| formula | symmetry | observed | theory | result |
|---|---|---|---|---|
| TiO2 | P6222 | TiO2 (phase not stated): refractive index = 2.9 (at 488 nm, 298 K); TiO2 (rutile, P42/mnm): electronic permittivity = 7.33 (low temperature), size of the birefringence = 0.287 (mean value) | DFT (PBEsol) | mean electronic relative permittivity 3.663; long-wavelength refractive index (mean over directions) 1.914; birefringence (extraordinary less ordinary index) 0.036 |
| Ge2SnN4 | R3m | - | DFT (r2SCAN) | mean electronic relative permittivity 6.921; long-wavelength refractive index (mean over directions) 2.631 |
| BaS2 | C2/c | - | DFT-LDA | mean electronic relative permittivity 5.913; long-wavelength refractive index (mean over directions) 2.432 |
| 3C-carborundum | F-43m, No. 216 | electronic permittivity = 6.52, refractive index = 2.65 (cubic, at 589 nm); SiC (moissanite, P63mc): size of the birefringence = 0.043 (synthetic) | DFT (PBE) | mean electronic relative permittivity 7.003; long-wavelength refractive index (mean over directions) 2.646; birefringence (extraordinary less ordinary index) 0.000 |
| Li2BaCaH6 | Fm-3m | - | DFT-LDA | mean electronic relative permittivity 5.626; long-wavelength refractive index (mean over directions) 2.372; birefringence (extraordinary less ordinary index) 0.000 |
| SrBiSbO6 | P312, No. 149 | - | DFT (PBEsol) | mean electronic relative permittivity 4.007; long-wavelength refractive index (mean over directions) 2.002 |
| ZrPI | P3m1, No. 156 | - | PBE+D3(BJ) | mean electronic relative permittivity 12.56; long-wavelength refractive index (mean over directions) 3.544 |
| Sn2ZrTiO6 | I4mm | - | DFT (PBEsol) | mean electronic relative permittivity 6.888; long-wavelength refractive index (mean over directions) 2.625 |
| gallium chloride (GaCl3) | C2/m, No. 12 | - | PBE+D3(BJ) | mean electronic relative permittivity 3.498; long-wavelength refractive index (mean over directions) 1.870 |
| HfZr3O8 | P-4m2, No. 115 | - | DFT (PBE) | mean electronic relative permittivity 5.371 |
| geikielite (magnesium titanium trioxide) | R-3, No. 148 | refractive index = 2.19 (geikielite (hexagonal), mean index) | DFT (PBE) | mean electronic relative permittivity 4.701; long-wavelength refractive index (mean over directions) 2.168; birefringence (extraordinary less ordinary index) -0.305 |
| zirconium orthogermanate (ZrGeO4) | F222, No. 22 | - | DFT (PBEsol) | mean electronic relative permittivity 4.423; long-wavelength refractive index (mean over directions) 2.103 |